DFT results

r²SCAN+rVV10 with independent particles and G0W0's gap, at long wavelengths gives LiBaP (No. 129) (gap: G0W0, wavelength: 589, thickness: 100) a static refractive index in the independent-particle approximation of 2.87 and an independent-particle birefringence Δn in the long-wavelength limit of 0.238.
r²SCAN with independent particles and HSE06's gap, at long wavelengths gives cubic perovskite CsCdF₃ (No. 221) (gap: HSE06, wavelength: 589, thickness: 500) a static refractive index in the independent-particle approximation of 1.57 and an independent-particle birefringence Δn in the long-wavelength limit of 0.000.
r²SCAN with independent particles and HSE06's gap, at long wavelengths predicts that ilmenite NaSbO3 (R-3) (gap: HSE06, wavelength: 589, thickness: 500) has a static refractive index in the independent-particle approximation of 1.75 and an independent-particle birefringence Δn in the long-wavelength limit of 0.055. In the lab, it shows a refractive index of 1.75 (powder, commercial grade, about 95% pure) and a size of the birefringence of 0.21 (at 589 nm, optically negative, rotary compensator).
r²SCAN with independent particles and G0W0's gap, at long wavelengths predicts that K₄SeS (No. 123) (gap: G0W0, wavelength: 589, thickness: 500) has a static refractive index in the independent-particle approximation of 1.69 and an independent-particle birefringence Δn in the long-wavelength limit of 0.001.